Simulation summary

Crystal	Symmetry	expt.	Functional	Result
InAl3P4	#160	-	DFT-LDA	volume 21.1 Å³ per atom
zinc-blende BN	-	bulk modulus = 369 GPa (cubic)	PET-OMAD-S (machine-learned potential)	bulk modulus B 364 GPa
rock-salt PbTe	-	Poisson's ratio = 0.26, longitudinal speed of sound = 2807 m/s, transverse speed of sound = 1600 m/s, or 1.6 km/s (NaCl type), Debye temperature = 136 K (from elastic constants, ultrasonic wave velocity)	DFT (PBEsol)	Poisson's ratio ν_H in the Hill approximation 0.246; polycrystalline P-wave velocity 3.133 km s⁻¹; isotropic aggregate V_S 1.817 km s⁻¹; elastic-constant Debye temperature T_D 186.6 K
rock-salt ZrC	Fm-3m	volume = 12.98 Å³/atom (298 K, diffraction)	rev-vdW-DF2	volume 12.9 Å³ per atom